{"formula": "C2N4O4S3", "sg": "C2/c, No. 15", "case": "pressurized to 4.5 GPa", "xc": "LDA", "atomic volume [A^3/atom]": 11.8, "experiment": "C2N4O4S3 (C2/c) at ambient pressure: volume = 15.61 Å³/atom (293 K, diffraction)"}
{"formula": "Pb3S4Zn", "sg": "R-3m, No. 166", "xc": "r2SCAN", "density ρ [g/cm^3]": 7.118, "mean nearest-neighbor separation [Å]": 2.841, "cell length a [Å]": 4.041, "unit cell dimension c [Å]": 40.34, "mean Pb-site bond distance (CN = 6) [Å]": 2.954}
{"formula": "Ag5Pd5Sn2", "sg": "Pmm2, No. 25", "case": "58% unlike-species pairs, Pmm2 ordering", "xc": "PBEsol", "atomic volume [A^3/atom]": 16.3}
{"formula": "Hf3Nb2Pt", "sg": "Cmmm", "xc": "SevenNet-l3i5 (machine-learned potential)", "Hill shear modulus [GPa]": 14.92, "VRH Young's modulus [GPa]": 43.29, "polycrystalline Poisson's ratio ν (Hill average)": 0.450, "longitudinal wave velocity of the polycrystalline aggregate [km/s]": 3.563, "transverse elastic wave velocity in the polycrystal [km/s]": 1.071, "Debye temperature from elastic wave velocities [K]": 135.0}
{"formula": "C3H5Br5NNb", "sg": "Pna21, No. 33", "xc": "rVV10", "remark": "doubtful", "electron band mass [mₑ]": 3.24}
{"formula": "BaBiCdF", "sg": "P4/nmm, No. 129", "case": "at the lattice parameters of BaMgBiF", "xc": "r2SCAN", "computed lowest direct band-gap energy E_dir [eV]": 0.527}
{"formula": "hcp nickel", "case": "applied [0001]–[1-100] shear of +2.25%", "xc": "r2SCAN+SOC", "average DOS within approximately ±0.2 eV of the Fermi level [states/eV per atom]": 1.513, "maximum spin magnetic moment on a single atom [μB]": 0.717, "largest absolute orbital contribution to an atom's magnetic moment [μB]": 0.053, "experiment": "unstrained Ni (fcc, Fm-3m): ordered moment = 0.6 μB (for Ni, 0 K, neutron diffraction)"}
{"formula": "NbReSe4", "sg": "Pm, No. 6", "xc": "PBEsol+SOC", "hole effective mass (harmonic mean over directions) [mₑ]": 1.048}
{"formula": "CoH6NaRb2", "sg": "P-3m1, No. 164", "xc": "r2SCAN", "atomic volume [A^3/atom]": 16.6}
{"formula": "Ba6MgZn2In3", "sg": "Immm", "xc": "PET-OMat-S (machine-learned potential)", "remark": "without LO-TO splitting", "highest optical phonon frequency at Γ [cm-1]": 139}
{"formula": "Sr2Ru2CP2", "sg": "C2/m", "case": "on the lattice of Sr2Fe2CP2", "xc": "PBEsol+DMFT", "computed electronic band gap [eV]": 0.00}
{"formula": "TlCu3Se2", "sg": "C2/m", "xc": "LDA", "remark": "doubtful: it includes the strain energy of another functional's geometry", "heat of formation [eV per atom]": -0.14}
{"formula": "FeSi", "sg": "Pm-3m", "case": "+1.5% biaxial strain in the (111) plane, other dimensions held", "xc": "r2SCAN+rVV10", "remark": "doubtful: the k-mesh, or the interpolation on it, may be too coarse", "average DOS within approximately ±0.2 eV of the Fermi level [states/eV per atom]": 0.259, "average Fermi velocity [10⁵ m/s]": 1.574}
{"formula": "C46H44N6S2", "sg": "P-1, No. 2", "xc": "HSE06+D3(BJ)", "computed electronic band gap [eV]": 1.25}
{"formula": "B2 CoFe", "xc": "WC", "average DOS within approximately ±0.2 eV of the Fermi level [states/eV per atom]": 0.814, "average Fermi velocity [10⁵ m/s]": 3.690, "spin polarisation in the vicinity of the Fermi level [%]": -61.30, "maximum spin magnetic moment on a single atom [μB]": 2.748, "experiment": "ordered moment = 2.9 μB (for Fe)"}
{"formula": "germanium carbide", "sg": "R3m, No. 160", "xc": "r2SCAN", "hole effective mass (harmonic mean over directions) [mₑ]": 0.433}
{"formula": "GeMn2Pd3", "sg": "P-3m1, No. 164", "case": "pressurized to 6 GPa", "xc": "PBEsol+DMFT", "computed electronic band gap [eV]": 0.00}
{"formula": "xenon", "sg": "Im-3m, No. 229", "case": "pressurized to 1.5 GPa", "xc": "HSE06+D3", "computed lowest direct band-gap energy E_dir [eV]": 7.474, "experiment": "Xe (solid, Fm-3m) at ambient pressure: band gap = 9.32 eV (4.2 K, exciton absorption series limit)"}
{"formula": "AgNaS4SnZn", "sg": "I-4, No. 82", "case": "(100) in-plane biaxial strain of +3%", "xc": "HSE06", "computed lowest direct band-gap energy E_dir [eV]": 2.001, "strain energy [meV per atom]": 6.053, "mean biaxial stress (tension positive) [GPa]": 1.266}
{"formula": "Al3Ga2InN6", "sg": "P3m1, No. 156", "xc": "r2SCAN", "Hill shear modulus [GPa]": 105.8, "VRH Young's modulus [GPa]": 268.0, "elastic stiffness coefficient c11 [GPa]": 343.8, "elastic stiffness coefficient c12 [GPa]": 124.4, "elastic stiffness coefficient c13 [GPa]": 99.40}
{"formula": "CoFe4Ni15", "sg": "P4/mmm, No. 123", "xc": "PBEsol", "heat of formation [eV per atom]": -0.06}
{"formula": "chromous oxide", "sg": "P42/mmc, No. 131", "case": "(001) in-plane biaxial strain of -2.4%", "xc": "r2SCAN", "electron band mass [mₑ]": 0.86}
{"formula": "AlMgNbOs", "sg": "F-43m, No. 216", "xc": "N12", "electron band mass [mₑ]": 0.34}
{"formula": "CuLaPdZn", "sg": "R3m, No. 160", "xc": "PET-OMat-S (machine-learned potential)", "remark": "without LO-TO splitting", "highest optical phonon frequency at Γ [cm-1]": 192}